Computed values

Q: What does DFT (r2SCAN) give for TaZr3C2N2 (P-6m2)?
A: The density of states within about 0.2 eV of the Fermi energy is 0.349 states/eV per atom.

Q: What does DFT (r2SCAN) give for PtNiGeSi (Pmn21)?
A: The density of states within about 0.2 eV of the Fermi energy is 0.276 states/eV per atom.

In the lab, SrFeO3 (Pm-3m) shows an ordered moment of 2.96 μB (for Fe, at 2 K, by neutron diffraction, on a single crystal).
Task: estimate the rVV10 result for cubic perovskite SrFeO3 (Pm-3m).
Answer: density of states within about 0.2 eV of the Fermi energy 0.244 states/eV per atom, spin polarization around the Fermi energy -31.02 % and maximum site-projected spin moment 2.821 μB

Q: What does r2SCAN+rVV10 give for Heusler LiIrGa2?
A: The density of states within about 0.2 eV of the Fermi energy is 0.352 states/eV per atom and the ⟨v_F⟩ is 8.747 10⁵ m/s.

Task: estimate the DFT-PBEsol result for Sc3O (R-3c).
Answer: density of states within about 0.2 eV of the Fermi energy 1.091 states/eV per atom, G_VRH 51.49 GPa, Hill-averaged Young's modulus 130.5 GPa, C11 156.7 GPa, C12 70.99 GPa and C13 50.91 GPa

Q: What does v2-sregTM give for Ba2RuZnO6 (Fm-3m) (uniaxially strained by +2% along [111]) (remark: not the ground state)?
A: The density of states within about 0.2 eV of the Fermi energy is 0.503 states/eV per atom, the spin polarization around the Fermi energy is 99.75 % and the maximum site-projected spin moment is 1.289 μB.

Q: What does DFT (r2SCAN) give for TaNb2Mo (Immm) (keeping the HfNb2Mo lattice)?
A: The density of states within about 0.2 eV of the Fermi energy is 0.965 states/eV per atom, the ⟨v_F⟩ is 4.578 10⁵ m/s, the orientationally averaged unscreened plasma frequency is 6.344 eV and the orientationally averaged ρλ figure of merit is 7.073 10⁻¹⁶ Ω m².

Q: What does WC give for infinite-layer CaCuO2 ([110] axis strained by +1.5%, remaining dimensions unchanged)?
A: The density of states within about 0.2 eV of the Fermi energy is 0.181 states/eV per atom and the ⟨v_F⟩ is 6.567 10⁵ m/s.

Q: What does PBEsol+D3(BJ) give for LaSr2Ca3 (P4/mmm)?
A: The density of states within about 0.2 eV of the Fermi energy is 1.355 states/eV per atom.

Q: What does optPBE-vdW give for PbGe7 (I-42m)?
A: The density of states within about 0.2 eV of the Fermi energy is 0.047 states/eV per atom.

Q: What does DFT-PBEsol give for Sr2Mg2HfScAu4 (C222)?
A: The density of states within about 0.2 eV of the Fermi energy is 0.942 states/eV per atom.

Task: estimate the DFT-PBEsol result for CaRhNiGe2 (I-4m2) (on the lattice of CaRhNiSi2).
Answer: density of states within about 0.2 eV of the Fermi energy 0.576 states/eV per atom